Computed values

sodium tetrachloroindate (space group R3̄m, rhombohedral), at 3 GPa / DFT (PBEsol) / length of lattice vector a: 4.804 Å / lattice parameter c: 19.73 Å / theoretical density: 3.532 g/cm^3 / average nearest-neighbor distance ⟨dNN⟩: 2.590 Å / shortest In–neighbor distance in the first coordination shell: 2.390 Å / maximum first-shell In–neighbour separation r_max: 2.390 Å
Y₃Sc₂InN₆ (space group Cm, monoclinic), [100], [010] shear strain component = +3% / DFT (PBEsol) (remark: doubtful) / effective mass of electrons: 0.34 m₀
Ga₂AlP₂Sb (space group Imm2, orthorhombic), biaxially strained by -0.75% in the (001) plane / DFT (PBEsol) / mean atomic volume: 22.6 Å³ per atom
LiRhSc2 (space group Fm-3m) / WC / formation energy: -0.54 eV atom⁻¹
HfPtSe₄ (space group P2₁/m, monoclinic) / DFT-LDA / directional harmonic mean hole mass ⟨1/mh*⟩⁻¹: 0.582 m₀
RuCoSi₂ (space group P4/mmm, tetragonal), at 12 GPa / DFT-LDA / calculated electronic band gap: 0.00 eV
carbon dioxide (space group I4̄2d, tetragonal) / MACE-MPA-0+D3(BJ) (machine-learned potential) / mean atomic volume: 7.9 Å³ per atom [observed: CO2 (Pa-3): volume 14.82 Å³/atom (150 K, diffraction)]
1T-platinum diselenide / DFT-LDA / mean atomic volume: 19.3 Å³ per atom [observed: volume 20.18 Å³/atom (diffraction)]
HgZnSe2 (space group P3m1) / DFT (PBE) / lowest Γ-point phonon frequency excluding acoustic modes (imaginary reported as negative): 30.60 cm^-1
dimanganese antimonide (space group P4/nmm, tetragonal), [001], [110] shear strain component = +4.5% / DFT (PBEsol) (remark: not the ground state; doubtful) / average nearest-neighbor distance ⟨dNN⟩: 2.624 Å
ordered MnS₀.₅Se₀.₅ (space group P3m1, trigonal) / DFT (PBEsol) (remark: not the ground state) / mean atomic volume: 22.9 Å³ per atom
ordered Ba₀.₅Sr₀.₅FCl (space group Imma, orthorhombic), uniaxial strain ∥ [010]: -0.5% / HSE06@PBE / calculated minimum direct energy gap: 7.085 eV
vanadium aluminum carbide MAX phase, +2.4% [112̄0] uniaxial strain, lateral dimensions fixed / SevenNet-l3i5 (machine-learned potential) / energy difference ΔE with respect to the unstrained lattice: 4.870 meV/atom / uniaxial stress σ (positive in tension): 5.271 GPa
MgMnS₂ (space group P4̄m2, tetragonal) / r²SCAN+rVV10 / effective mass of electrons: 1.37 m₀
Ba2NiWO6 (space group Fm-3m), +2.25% shear strain between [110] and [001] / DFT (PBEsol) / largest local magnetic moment (spin contribution): 1.591 μ_B / energy difference ΔE with respect to the unstrained lattice: 1.764 meV/atom / τ_shear: 1.947 GPa [observed: unstrained Ba2NiWO6 (perovskite, Fm-3m): ordered moment 2.3 μB (for Ni, neutron diffraction)]
silicon diselenide (space group Ibam, orthorhombic), in the SiS₂ lattice / PBE+D3(BJ) / lowest Γ-point phonon frequency excluding acoustic modes (imaginary reported as negative): 80.31 cm^-1 / mean high-frequency relative permittivity: 6.700
ordered GaTe₀.₂₅Se₀.₂₅S₀.₅ (space group P3m1, trigonal) / PET-OMAD-S+D3(BJ) (machine-learned potential) / compression modulus: 38 GPa
γ-copper(I) bromide / PBE+D3(BJ) (remark: without LO-TO splitting) / maximum zone-center phonon frequency (no LO-TO splitting): 152 cm^-1 [observed: highest zone-centre phonon 135 cm⁻¹ (77 K, inelastic neutron scattering)]
CrAsS₄, ultrathin sheet / HSEsol (remark: not the ground state) / calculated electronic band gap: 1.59 eV
LuTbMn₄ (space group F4̄3m, cubic) / SevenNet-0 (machine-learned potential) / mean atomic volume: 15.5 Å³ per atom
MgCu2VO4 (space group P-6m2), -1.5% biaxial strain in the (0001) plane / DFT (PBE) / energy difference ΔE with respect to the unstrained lattice: 4.644 meV/atom
Ta3W2Cr3N4 (space group P4mm), +2.4% biaxial strain in the (001) plane / DFT (r2SCAN) / average DOS within approximately ±0.4 eV of the Fermi level: 0.372 states/eV per atom / energy difference ΔE with respect to the unstrained lattice: 29.15 meV/atom / average in-plane stress (tensile positive): 16.65 GPa
BaSrHgAs₂ (space group P3m1, trigonal) / PET-MAD-S 1.6 (machine-learned potential) / mean atomic volume: 30.8 Å³ per atom
half-Heusler VFeSb / MACE-MPA-0 (machine-learned potential) / lowest Γ-point phonon frequency excluding acoustic modes (imaginary reported as negative): 183.8 cm^-1